Q: What does r2SCAN meta-GGA give for AuMg<sub>2</sub>Sr (Cmcm, No. 63)?
A: The volume is 26 A^3/atom.

Q: What does r2SCAN meta-GGA give for TaNbAu6Zn4 (P4/mmm) (2 + 2 superlattice)?
A: The E<sub>f</sub> is -0.2 eV atom⁻¹.

Q: What does DFT (PBEsol) give for AgCdCuSe<sub>4</sub>Sn (I-4, No. 82)?
A: The volume is 26 A^3/atom.

Q: What does HSE06 hybrid DFT give for Zn2SiGeP2Sb2 (P1) (1 + 1 superlattice)?
A: The E<sub>f</sub> is -0.2 eV atom⁻¹.

Task: estimate the DFT-LDA result for SnSi4C (Cm).
Answer: theoretical band gap 0.0 eV

Task: estimate the r2SCAN+rVV10 result for Sn2Bi2Te3Se3 (P-1) (2 + 2 superlattice).
Answer: E<sub>f</sub> -0.3 eV atom⁻¹

Q: What does MS-B86bl give for Ti3S (Cmcm) (remark: doubtful: it includes the strain energy of another functional's geometry)?
A: The E<sub>f</sub> is -0.8 eV atom⁻¹.

Q: What does HSE06+D3 give for a sheet of Sc2Se3 (two layers, parallel, Se over Sc)?
A: The theoretical band gap is 2.3 eV.

Q: What does DFT (PBEsol) give for Ba<sub>2</sub>Cu<sub>3</sub>MgP<sub>2</sub>Sb<sub>2</sub> (Pm, No. 6) (superlattice period 2 + 2)?
A: The average distance d<sub>avg</sub> from Sb to the 4 nearest atoms is 2.689 Å and the average distance d<sub>avg</sub> from P to the 4 nearest atoms is 2.511 Å.

Q: What does HSE06 hybrid DFT give for ordered Cs<sub>0.5</sub>Rb<sub>0.5</sub>MgSb (P4mm, No. 99)?
A: The electron effective mass m* is 0.28 m₀.

Task: estimate the r2SCAN+D3(BJ) result for ordered InAl<sub>0.5</sub>Ga<sub>0.5</sub>Se<sub>3</sub> (R3m, No. 160) (superlattice period 2 + 2).
Answer: E<sub>f</sub> -0.7 eV atom⁻¹

Q: What does DFT (PBEsol) give for Ti6NiPt (F4132) (2 + 2 superlattice)?
A: The density of states within about 0.4 eV of the Fermi energy is 1.278 states/eV per atom.

Task: estimate the HSE06+D3 result for a sheet of Mg2Ga2S5 (two layers, turned 180°, S over S).
Answer: ionization potential (IP) 6.1 eV

Task: estimate the rVV10 result for 2H-S<sub>2</sub>Ta.
Answer: E<sub>f</sub> -1.2 eV atom⁻¹
As measured, S2Ta (P63/mmc) has a formation enthalpy of -354 kJ/mol (powder, Kubaschewski's thermochemical tables).

Task: estimate the DFT-LDA result for Cr<sub>3</sub>Ge<sub>2</sub>Mo<sub>3</sub> (R-3, No. 148) (superlattice period 2 + 2).
Answer: density of states within about 0.4 eV of the Fermi energy 0.681 states/eV per atom

Task: estimate the r2SCAN meta-GGA result for FeRh<sub>3</sub> (P6<sub>3</sub>/mmc, No. 194) (remark: doubtful).
Answer: E<sub>f</sub> -0.1 eV atom⁻¹